Simulation summary

| Compound | Space group | Theory | Remark | Result | experiment |
|---|---|---|---|---|---|
| trigonal LaAu2InO4 | P-3c1 | DFT-r2SCAN | - | computed band gap 0.67 eV | - |
| orthorhombic MgZnBeO3 | Cmc2_1 | DFT-r2SCAN | - | formation energy -2.47 eV per atom | - |
| (100) orthorhombic TaPtCu surface | Pnma | DFT-r2SCAN | - | surface energy 2.22 J/m² | - |
| monoclinic Cd7Cr22S40 | C2 | DFT-r2SCAN | - | largest atomic moment 2.87 μB; magnetisation 0.58 T; lead of parallel spins over the best other order 4 meV per magnetic atom | - |
| tetragonal Ti5CrIn2 | I4/mcm | DFT-r2SCAN | - | formation energy -0.08 eV per atom | - |
| trigonal ordered Hg0.4Zn0.6O | P-3m1 | r2SCAN+rVV10 | - | density 10.01 g/cm³; energy above competing phases 147 meV/atom; cohesive energy 3.11 eV/atom; states at Fermi level 0.11 per eV per atom | - |
| trigonal SrMn2As2 | P-3m1 | HSE06 fit to orders, Monte Carlo | classical, and 356 K with the quantum factor | Néel temperature by the fit to orders in HSE06 254 K | Néel temperature 120 K (by heat capacity, on a single crystal) |
| trigonal Fe6CoIrPt | P-3m1 | DFT-r2SCAN | - | volume 12.7 Å³ per atom | - |
| triclinic CuGa2Si2N5 | P1 | DFT-r2SCAN | - | volume 10.4 Å³ per atom | - |
| CoRuO4 | I41md | r2SCAN+U | - | density 6.49 g/cm³; energy above competing phases 37 meV/atom; states at Fermi level 0.40 per eV per atom | - |
| orthorhombic Pb2TiO5 | Pnma | r2SCAN+rVV10 | - | formation energy -1.94 eV per atom | - |
| monoclinic CoIr2S5 | P2_1/m | r2SCAN+rVV10 | - | largest atomic moment 1.70 μB; magnetisation 0.00 T; lead of parallel spins over the best other order -37 meV per magnetic atom | - |